PBEsol gives Ti4Ta4SiGe3 in Amm2 (-2.4% biaxial strain in the (100) plane) a DOS within ~0.4 eV of E_F of 0.582 states/eV per atom, a total energy per atom referenced to zero strain of 24.44 meV/atom and a half-trace of the in-plane stress tensor (compression negative) of -10.27 GPa.
HSE06 gives CuCo₂Nb in Immm, #71 a DOS within ~0.4 eV of E_F of 0.232 states/eV per atom.
r2SCAN predicts that AgRhCu3 in P2/m has a DOS within ~0.4 eV of E_F of 0.632 states/eV per atom, a VRH shear modulus G of 53.06 GPa, a VRH Young's modulus of 143.5 GPa, a highest zone-center phonon frequency of the computed cell of 257.6 cm^-1, an enthalpy of mixing ΔH_mix from the R3̄m end members Rh₂Cu₃ and Ag₂Cu₃ of 86.51 meV/atom and a Hill-averaged Poisson ratio of 0.352.
PBEsol predicts that Pt2Cu5Ni in I4/mmm has a DOS within ~0.4 eV of E_F of 0.883 states/eV per atom, a VRH shear modulus G of 69.87 GPa, a VRH Young's modulus of 188.4 GPa, a highest zone-center phonon frequency of the computed cell of 261.9 cm^-1, an enthalpy of mixing ΔH_mix from the Pm3̄m end members PtNi₃ and PtCu₃ of 22.98 meV/atom and a Hill-averaged Poisson ratio of 0.348.
PBEsol predicts that B2 AlRu in Pm3̄m, #221 has a DOS within ~0.4 eV of E_F of 0.773 states/eV per atom, a VRH shear modulus G of 114.7 GPa, a VRH Young's modulus of 293.3 GPa, a C11 of 338.4 GPa, a C12 of 162.0 GPa and a C44 of 136.7 GPa. In the lab, it shows a shear modulus of 106 GPa (polycrystal, experimental column of Table 8) and a Young's modulus of 267 GPa (B2).
r2SCAN-L gives Sn₂Rh in Fm3̄m, #225 (remark: doubtful) a DOS within ~0.4 eV of E_F of 0.440 states/eV per atom.
PBEsol predicts that SnC3Si6 in Cm has a DOS within ~0.4 eV of E_F of 0.119 states/eV per atom, a VRH shear modulus G of 79.01 GPa, a VRH Young's modulus of 196.8 GPa, a highest zone-center phonon frequency of the computed cell of 882.3 cm^-1, a Hill-averaged Poisson ratio of 0.246 and an aggregate compressional wave velocity V_P of 8.091 km s⁻¹.
r2SCAN gives AlPtIrTa in R3m, #160 (remark: doubtful: it relaxed to a cell whose proportions differ from the given one's by over 8%) a DOS within ~0.4 eV of E_F of 0.508 states/eV per atom and a highest zone-center phonon frequency of the computed cell of 332.2 cm^-1.
HSE06 gives V₂HfN₃ in P6̄m2, #187 a DOS within ~0.4 eV of E_F of 0.246 states/eV per atom.
HSE06 predicts that Pt₂Co in C2/m, #12 has a DOS within ~0.4 eV of E_F of 0.412 states/eV per atom, a near-E_F spin polarization of -17.26 % and a largest atomic spin magnetic moment of 2.447 Bohr magnetons.
rev-vdW-DF2 predicts that TaSn3S4Se4 in P3m1 has a DOS within ~0.4 eV of E_F of 0.255 states/eV per atom.
r2SCAN gives In₂Ge₂Ga₂Te₃Se₃ in Amm2, #38 a DOS within ~0.4 eV of E_F of 0.305 states/eV per atom and a highest zone-center phonon frequency of the computed cell of 191.5 cm^-1.